First-principles data

RuRhGa2 [Fm-3m] by PBEsol => a 5.976 Å
rutile SnO2, neutral interstitial H atom, 24-atom cell, Sn-rich growth conditions by PBE+D3 (remark: doubtful: it includes the strain energy of another functional's geometry) => formation enthalpy 0.23 eV
C54-TiSi2 by PBE => a 4.802 Å, unit cell dimension b 8.262 Å, lattice constant c 8.567 Å, ρ 4.066 g cm⁻³, mean NN distance 2.542 Å, shortest nearest-neighbor distance 2.534 Å; vs experimental value: a = 4.8, b = 8.268, c = 8.552 Å (diffraction, on the paper's own axes), density 4.043 g/cm³
TiWTe3S, 2D slab by r2SCAN (remark: doubtful: it includes the strain energy of another functional's geometry) => enthalpy of mixing from the two-dimensional end members W2Te3S and Ti2Te3S of the same structure type 16.02 meV atom⁻¹
B20 AuBe(001) slab, 11.6 Å thin film by PBEsol => work function Φ 4.81 eV
molybdite (MoO3) by PBE0@PBE => computed E_g 4.03 eV; vs experimental value: band gap 3.0 eV (orthorhombic layered)
HfTiSi2 [Pmc2_1], Mn atom occupying a Ti lattice site, site fraction 1/8 by AM05 => DOS within ~0.4 eV of E_F 0.410 states/eV per atom, spin polarisation near the Fermi level 7.51 %, net spin magnetic moment per cell 2.869 μ_B, highest spin magnetic moment among all atomic sites 2.804 μ_B
As2Se3 [R-3m], 2D slab, 2 monolayers by PBE+D3(BJ) => valence band maximum below the vacuum level 5.13 eV
Sn5Si [P-3m1], neutral Sn vacancy (site 5 of 5), 36-atom cell, Sn-rich by PET-OMat-S (machine-learned potential) => formation enthalpy 1.45 eV
TaCo2Cu(11-20) slab [P3m1], 4.0 Å thin film by PBEsol => mean NN distance 2.378 Å, slab thickness d between the centres of the outermost atoms 2.700 Å, shortest nearest-neighbor distance 2.127 Å
PVO4(100) slab [I-4], 5.2 Å thin film by WC => E_vac − E_CBM 4.97 eV
AuSe(010) slab [C2/m], 7.5 Å thin film by r2SCAN => DOS within ~0.2 eV of E_F 0.298 states/eV per atom
GaAlO3 [R-3], (0001) surface, 8.9 Å film by PBE0@PBE => valence band maximum below the vacuum level 8.24 eV
NaMo3S3 [P6_3/m] by PBE => E_f -0.73 eV atom⁻¹
TeO2, thin film exposing the (001) face, around 9 angstroms thick, outermost tellurium swapped out for selenium by PBEsol => valence band maximum below the vacuum level 6.13 eV
PtNiSi2, (010) film, about 12 Å thick (on the ordered crystal's own axes), with Co for the outermost Pt by PBEsol => work function Φ 4.71 eV